DFT results

L21 Co2FeSi by LDA → near-Fermi-level density of states (DOS, window half-width ≈ 0.2 eV) 1.467 states/eV per atom, average vF 1.861 10⁵ m/s, spin polarisation in the vicinity of the Fermi level -71.29 %, largest on-site spin moment 2.460 μ_B [experimental value: ordered moment = 2.6 μB (L2_1 full Heusler, for Fe, 300 K, XMCD at L2)]
orthorhombic Ag3Sn, under uniaxial strain of +0.75% in the [010] direction by HISS → near-Fermi-level density of states (DOS, window half-width ≈ 0.2 eV) 0.202 states/eV per atom, strain energy 0.270 meV atom⁻¹, uniaxial stress (tension positive) 0.633 GPa
LaNi2In (R-3m, No. 166) by r2SCAN+SOC → near-Fermi-level density of states (DOS, window half-width ≈ 0.2 eV) 0.714 states/eV per atom, average vF 4.018 10⁵ m/s
Sc3Pd2Zn (P4/mmm, No. 123) by PBEsol+SOC (remark: doubtful: the average over energy may be far from the value at the Fermi level itself, and can even change the other way) → near-Fermi-level density of states (DOS, window half-width ≈ 0.2 eV) 0.637 states/eV per atom
NbPd (P4/nmm, No. 129) by PBEsol+SOC → near-Fermi-level density of states (DOS, window half-width ≈ 0.2 eV) 0.778 states/eV per atom, average vF 3.658 10⁵ m/s
ZrNb3C4 (Cmmm) by SOGGA → near-Fermi-level density of states (DOS, window half-width ≈ 0.2 eV) 0.346 states/eV per atom
BaLaCuO4 (I4mm), +2% biaxial strain in the (001) plane by r2SCAN → near-Fermi-level density of states (DOS, window half-width ≈ 0.2 eV) 0.234 states/eV per atom, strain energy 5.335 meV atom⁻¹, average in-plane normal stress (+ tensile, − compressive) 3.149 GPa
Sc2SnTe4 (Cmmm, No. 65) by HSE12 → near-Fermi-level density of states (DOS, window half-width ≈ 0.2 eV) 0.209 states/eV per atom